Computed values

MgCd2O3 in P-3m1
functional: HSE06
calculated least direct gap: 2.11 eV
calculated band gap with spin-orbit coupling: 2.08 eV

ThPd2 in I4/mmm
functional: r2SCAN
volume: 20.9 Å³/atom

ScPtGe in Pnma
functional: r2SCAN
density: 9.97 g/cm³
energy above competing phases: -90 meV/atom
cohesive energy: 5.68 eV/atom
states at Fermi level: 0.37 per eV per atom

ScAu2Ga in Cmcm
functional: r2SCAN
density: 11.59 g/cm³
energy above competing phases: 31 meV/atom
cohesive energy: 4.09 eV/atom
states at Fermi level: 0.46 per eV per atom

CoGaSn in F-43m
functional: r2SCAN
shear modulus: 46 GPa
Young's modulus: 122 GPa

Fe2Al in P-3m1
functional: r2SCAN
shear modulus: 83 GPa
Young's modulus: 212 GPa

W15Sn2Bi3 in P4/mmm
functional: r2SCAN+rVV10
net moment: 0.00 μB/atom

Sc7O3N4 in R-3m
functional: r2SCAN
bulk modulus: 200 GPa

Mg6Cu16Si7-type Hf6Ni16Ge7, C interstitial defect (C_i)
functional: r2SCAN
binding energy of one added C atom: 1.49 eV
volume that one added C atom takes up: 1.0 Å³
change of the cell's net moment with one C atom added: 0.00 μB

LiTaO3 (lithium tantalate) in Pnna
functional: r2SCAN
volume: 11.1 Å³/atom
lab value: LiTaO3 (R3c): volume 10.57 Å³/atom (293 K, diffraction)

In2SeS2 in R3m, Cl-on-S substitution (Cl_S)
functional: a hydrogen-like model (on r2SCAN+rVV10's band mass)
remark: a hydrogen-like estimate
defect's deepest level, from the nearer band edge: 0.02 eV
dopant donor level below the conduction-band bottom: 0.02 eV

KMg2InO4 in P2/m
functional: G0W0 from r2SCAN
calculated band gap by G0W0: 5.12 eV

PdAuTl3 in P3m1
functional: r2SCAN+rVV10
net moment: 0.00 μB/atom

K7Mo3O13 in P-1
functional: r2SCAN+U
bulk modulus: 25 GPa

Rb5Ti4O6F9 in C2/c
functional: HSE06
calculated band gap: 4.48 eV

PdBi3 in Im-3
functional: r2SCAN
net moment: 0.00 μB/atom

α-InCl in P213
functional: r2SCAN+rVV10
bulk modulus: 20 GPa

Ti33Ge2Si13 in F222
functional: r2SCAN
net moment: 0.00 μB/atom

Ba4MnCu4Al in P21/m
functional: r2SCAN+rVV10
volume: 30.7 Å³/atom

IrCu in P4/nmm
functional: r2SCAN
energy of formation: 0.02 eV/atom

BiSc5Te4 in Immm
functional: r2SCAN+rVV10
bulk modulus: 69 GPa

BaYCuSe3 in Cmcm
functional: r2SCAN
energy of formation: -1.85 eV/atom

InAlN2 in I-42d
functional: r2SCAN+rVV10
energy of formation: -0.88 eV/atom

Mg4V5O9 in P-31m
functional: r2SCAN
calculated band gap: 1.67 eV